Calculated properties

Q: What does DFT (PBE) give for a S-for-Cl substitution (S$_{Cl}$) (next to 1 Mg and 2 Zn) in a sheet of Cl$_6$Mg$_2$Zn (site fraction 1/18)?
A: The unit-cell parameter a is 3.647 Å, the lattice constant b is 19.09 Å, the distance between the outermost atomic planes is 2.833 Å, the average of the 3 shortest interatomic distances from the doping site is 2.424 Å and the relative change in area per atom is 1.270 %.

Q: What does DFT (r2SCAN) give for a N-for-O substitution (N$_{O}$) (site 1 of 2) in NbO$_8$Rb$_3$ in I$\bar{4}$2m, no. 121 (site fraction 1/16)?
A: The unit-cell parameter a is 7.123 Å, the unit-cell parameter c is 7.993 Å, the mean dopant–nearest-neighbour distance is 1.376 Å and the volume change per atom is 1.031 %.

Task: estimate the DFT (PBEsol) result for a Ga-for-Al substitution (Ga$_{Al}$) in Al$_2$BiNi$_{12}$Sb in Fmm2, no. 42 (site fraction 1/4).
Answer: unit-cell parameter a 8.297 Å, lattice constant b 10.42 Å, unit-cell parameter c 8.828 Å, average of the 12 shortest interatomic distances from the doping site 2.551 Å and volume change per atom 0.046 %

Task: estimate the DFT (PBEsol) result for Mn2Fe2Co in C2/m.
Answer: unit-cell parameter a 11.57 Å, lattice constant b 3.891 Å, unit-cell parameter c 2.399 Å, density ρ 8.688 g/cc, mean nearest-neighbor separation 2.388 Å and interaxial angle β in the conventional cell 97.06 °

Task: estimate the DFT (PBEsol) result for rutile O$_2$Os.
Answer: unit-cell parameter a 4.471 Å and unit-cell parameter c 3.193 Å
In experiments on it, a = 4.519, c = 3.196 Å (rutile type).

Task: estimate the PBE+D3(BJ) result for Mg substituting for Sb in SbSeI in Pnma (25% Mg).
Answer: unit-cell parameter a 8.999 Å, lattice constant b 3.983 Å, unit-cell parameter c 10.33 Å, average of the 5 shortest interatomic distances from the doping site 2.761 Å and volume change per atom -0.137 %

Q: What does DFT (PBEsol) give for an As-for-Si substitution (As$_{Si}$) (site 1 of 5) in ordered PtGe$_{0.125}$Si$_{0.875}$ in Pm, no. 6 (14.3% As substitution)?
A: The unit-cell parameter a is 5.612 Å, the lattice constant b is 7.357 Å, the unit-cell parameter c is 5.948 Å, the average of the 8 shortest interatomic distances from the doping site is 2.691 Å and the volume change per atom is 1.958 %.

Task: estimate the PBE+D3(BJ) result for an O-for-As substitution (O$_{As}$) (6-fold site) in As$_2$Te$_3$ in C2/m, no. 12 (25% O substitution).
Answer: unit-cell parameter a 12.73 Å, lattice constant b 4.144 Å, unit-cell parameter c 9.738 Å, average of the 6 shortest interatomic distances from the doping site 2.792 Å and volume change per atom -7.566 %

Task: estimate the PBE+D3(BJ) result for Cu substituting for Pb in 4H-PbI2 in P63mc (1 in 8).
Answer: unit-cell parameter a 4.502 Å, unit-cell parameter c 13.90 Å, average of the 6 shortest interatomic distances from the doping site 2.928 Å and volume change per atom -3.082 %

Task: estimate the DFT (r2SCAN) result for HfO$_6$SiSr$_2$ in Fm$\bar{3}$m, no. 225.
Answer: unit-cell parameter a 7.739 Å, density ρ 6.847 g/cc, mean nearest-neighbor separation 2.018 Å and shortest interatomic distance d$_{min}$ 1.806 Å

Q: What does DFT (r2SCAN) give for a Si-for-Ga substitution (Si$_{Ga}$) (site 1 of 2) in AlGa$_2$In$_3$N$_6$ in Cm, no. 8 (site fraction 1/6)?
A: The unit-cell parameter a is 12.25 Å, the lattice constant b is 3.320 Å, the unit-cell parameter c is 8.022 Å, the average of the 4 shortest interatomic distances from the doping site is 1.798 Å and the volume change per atom is -0.611 %.

Task: estimate the PBE+D3(BJ) result for Sb2STe2 in R3m.
Answer: unit-cell parameter a 4.144 Å, unit-cell parameter c 28.69 Å, density ρ 6.198 g/cc, mean nearest-neighbor separation 2.899 Å and avg. interlayer spacing 9.562 Å

Q: What does DFT (PBE) give for a N-for-O substitution (N$_{O}$) in CdFeO$_2$ in R$\bar{3}$m, no. 166 (7.14% N substitution)?
A: The unit-cell parameter a is 3.164 Å, the unit-cell parameter c is 16.40 Å, the average of the 6 shortest interatomic distances from the doping site is 2.225 Å and the volume change per atom is -0.132 %.

Q: What does rev-vdW-DF2 give for a Pb-for-Bi substitution (Pb$_{Bi}$) (next to 6 Se) in laitakarite (Bi$_4$Se$_3$) in R$\bar{3}$m, no. 166 (25% Pb substitution)?
A: The unit-cell parameter a is 4.196 Å, the unit-cell parameter c is 41.58 Å and the average of the 6 shortest interatomic distances from the doping site is 3.075 Å.

Q: What does DFT (PBEsol) give for AlGa$_2$Sb$_3$ in Cm, no. 8?
A: The unit-cell parameter a is 18.84 Å, the lattice constant b is 4.343 Å, the unit-cell parameter c is 8.687 Å, the density ρ is 5.105 g/cc, the mean nearest-neighbor separation is 2.651 Å and the interaxial angle β in the conventional cell is 103.3 °.

Task: estimate the DFT (PBE) result for AsGaIn$_2$Sb$_2$ in Imm2, no. 44.
Answer: unit-cell parameter a 4.482 Å, lattice constant b 13.49 Å, unit-cell parameter c 6.331 Å, density ρ 5.358 g/cc, mean nearest-neighbor separation 2.658 Å and shortest interatomic distance d$_{min}$ 2.602 Å

Task: estimate the DFT (PBEsol) result for Mg substituting for Na in NaScO2 in R-3m (under +4.5% of biaxial strain in the (0001) plane, 1 in 7).
Answer: unit-cell parameter a 3.292 Å, unit-cell parameter c 15.49 Å, average of the 6 shortest interatomic distances from the doping site 2.259 Å and volume change per atom -2.483 %

Task: estimate the DFT (r2SCAN) result for a Ta-for-vanadium substitution (Ta$_{V}$) (next to 4 C and 2 N) in CNV$_2$ in P4/mmm, no. 123 (site fraction 1/16).
Answer: unit-cell parameter a 2.936 Å, unit-cell parameter c 4.155 Å, average of the 6 shortest interatomic distances from the doping site 2.120 Å and volume change per atom 2.034 %

Task: estimate the DFT (r2SCAN) result for elpasolite Cl$_6$Cs$_2$LiY in Fm$\bar{3}$m, no. 225.
Answer: unit-cell parameter a 10.49 Å
Measurements on it find a = 10.486 Å (diffraction).

Task: estimate the DFT (PBE) result for ordered Ge$_{0.875}$Si$_{0.125}$ in P3m1, no. 156.
Answer: unit-cell parameter a 4.042 Å and unit-cell parameter c 13.25 Å

Q: What does DFT (r2SCAN) give for Ge$_2$NiRu in Pmn2$_1$, no. 31?
A: The unit-cell parameter a is 3.166 Å, the lattice constant b is 5.590 Å and the unit-cell parameter c is 6.372 Å.

Q: What does DFT (r2SCAN) give for a Zn-for-Al substitution (Zn$_{Al}$) in MAX-phase AlNTi$_2$ (site fraction 1/8)?
A: The unit-cell parameter a is 2.983 Å, the unit-cell parameter c is 13.60 Å, the average of the 12 shortest interatomic distances from the doping site is 2.901 Å and the volume change per atom is -0.024 %.

Q: What does DFT (PBEsol) give for MnZn in Pm$\bar{3}$m, no. 221?
A: The unit-cell parameter a is 2.936 Å.
As measured, it has a = 3.07 Å (diffraction).

Task: estimate the DFT (PBE) result for CdS$_3$Zn$_2$ in R3, no. 146.
Answer: unit-cell parameter a 6.849 Å and unit-cell parameter c 19.47 Å

Q: What does DFT (r2SCAN) give for Sb substituting for Si in YRu2Si2 in I4/mmm (1 in 10)?
A: The unit-cell parameter a is 4.191 Å, the unit-cell parameter c is 9.670 Å, the average of the 5 shortest interatomic distances from the doping site is 2.560 Å and the volume change per atom is 2.530 %.

Task: estimate the DFT (r2SCAN) result for Cd substituting for Zn (site 2 of 2) in MgZn2Se3 in P3m1 (1 in 8).
Answer: unit-cell parameter a 4.097 Å, unit-cell parameter c 10.06 Å, average of the 4 shortest interatomic distances from the doping site 2.631 Å and volume change per atom 2.085 %

Q: What does DFT (r2SCAN) give for AlAs$_2$In$_2$Sb in Imm2, no. 44?
A: The unit-cell parameter a is 4.312 Å, the lattice constant b is 4.344 Å and the unit-cell parameter c is 18.37 Å.

Q: What does DFT (PBE) give for cubic LaO$_3$Ti in Pm$\bar{3}$m, no. 221?
A: The unit-cell parameter a is 3.955 Å, the density ρ is 6.301 g/cc, the mean nearest-neighbor separation is 2.141 Å and the Ti–neighbour distance averaged over the 6 closest atoms is 1.978 Å.
In the lab, it shows a = 3.92 Å (diffraction).

Task: estimate the DFT (PBE) result for a film, in (100) orientation, of CoNi$_3$Pt$_2$ (ca. 13 Å thick, in the ordered crystal's own setting).
Answer: unit-cell parameter a 2.670 Å, lattice constant b 4.466 Å, mean nearest-neighbor separation 2.536 Å and distance between the outermost atomic planes 10.59 Å

Task: estimate the DFT (PBEsol) result for a nanosheet of HfSTe (at an in-plane biaxial strain of +2.4%).
Answer: unit-cell parameter a 3.821 Å and distance between the outermost atomic planes 3.123 Å

Q: What does DFT (r2SCAN) give for a Ga-for-Si substitution (Ga$_{Si}$) (site 1 of 2) in 4H-CSi in P6$_3$mc, no. 186 (site fraction 1/16)?
A: The unit-cell parameter a is 3.084 Å, the unit-cell parameter c is 10.15 Å and the volume change per atom is 1.229 %.

Task: estimate the DFT (PBEsol) result for O substituting for N in Ge3N4 in I-43d (6.25% O).
Answer: unit-cell parameter a 6.848 Å, average of the 3 shortest interatomic distances from the doping site 1.932 Å and volume change per atom 1.790 %